Calculated properties

| crystal | symmetry | system | theory | volume [Å³/atom] | measured |
|---|---|---|---|---|---|
| Os | P63/mmc | at 6 GPa | DFT (PBEsol) | 13.7 | Os (P63/mmc) at ambient pressure: volume = 13.98 Å³/atom (diffraction) |
| In4Al2As5Sb | Cm | +1% biaxial strain in the (100) plane | DFT (PBEsol) | 27.5 | - |
| rhombohedral HfSi2N4 | R3m | biaxially strained by -3% in the (11-20) plane | MACE-MPA-0 (machine-learned potential) | 10.1 | - |
| GeSiO4 | P21 | +1.6% uniaxial strain along [001] | DFT (PBEsol) | 15.0 | - |
| TiNiCuZn | P4mm | - | DFT (PBE) | 13.5 | - |
| trigonal Mo4SSe7 | P3m1 | biaxially strained by -1.5% in the (0001) plane | PBE+D3(BJ) | 18.9 | - |
| cubic manganese platinum antimonide MnPtSb | F-43m | - | PET-OMat-S (machine-learned potential) | 20.1 | volume = 19.81 Å³/atom (diffraction) |
| orthorhombic barium tin sulfide BaSnS3 | Imma | - | MACE-MPA-0 (machine-learned potential) | 25.9 | - |
| monoclinic titanium zirconium tantalum selenide TiZr2TaSe8 | C2/m | - | PBE+D3(BJ) | 22.5 | - |
| orthorhombic gold tungsten sulfide Au2WS4 | P222 | - | rev-vdW-DF2 | 23.5 | - |
| hexagonal dicobalt germanide | - | 10 GPa | PET-MAD-S 1.6 (machine-learned potential) | 10.6 | - |
| rhombohedral cadmium zinc telluride CdZnTe2 | R-3m | - | r2SCAN meta-GGA | 25.8 | - |
| hexagonal indium aluminum tin arsenide InAlSn4As2 | P-6m2 | - | SevenNet-0 (machine-learned potential) | 26.6 | - |
| TaAl | Pm-3m | - | r2SCAN meta-GGA | 16.6 | - |
| orthorhombic rubidium arsenide Rb2As3 | Fmmm | - | r2SCAN meta-GGA | 35.8 | - |
| orthorhombic CrFePtNi intermetallic | Pmm2 | biaxially strained by -0.75% in the (100) plane | r2SCAN meta-GGA | 12.7 | - |